DFT results

Q: What does vdW-DF2 give for Sr<sub>3</sub>Cu<sub>2</sub>O<sub>5</sub> in Immm?
A: The volume is 15 Å³/atom.

Task: estimate the HSE06 hybrid DFT result for BaSr<sub>3</sub>CaO<sub>5</sub> in Cm (remark: doubtful: it includes the strain energy of another functional's geometry).
Answer: energy of mixing from BaSr4O5 and BaCa4O5 in the C2/m structure 11.02 meV/atom

Task: estimate the N12 result for ordered In<sub>3</sub>Se<sub>0.5</sub>S<sub>1.5</sub> in Pm.
Answer: formation energy -0.2 eV/atom

Task: estimate the r2SCAN meta-GGA result for Ba2SnGe in Amm2 (+2.25% biaxial strain in the (001) plane, other dimensions held) (remark: without LO-TO splitting).
Answer: highest zone-center phonon 153 cm-1

Task: estimate the PET-OMat-S (machine-learned potential) result for ZnO (zinc monoxide) in P4<sub>2</sub>/mnm.
Answer: volume 13 Å³/atom
In experiments on ZnO (P63mc), the volume is 11.80 Å³/atom (diffraction).

Q: What does r²SCAN+rVV10 give for K in Im-3m?
A: The volume is 74 Å³/atom.
In the lab, K (Im-3m) shows a volume of 72.23 Å³/atom (78 K, diffraction).

Q: What does MS1 give for LaVO<sub>4</sub> (lanthanum orthovanadate) in I4<sub>1</sub>/a?
A: The volume is 14 Å³/atom.
In experiments on LaVO4 (P21/c), the volume is 13.90 Å³/atom (293 K, diffraction).

Q: What does DFT (PBEsol) give for PtNiSi in P3m1 (+2.4% uniaxial strain along [1-100])?
A: The volume is 13 Å³/atom.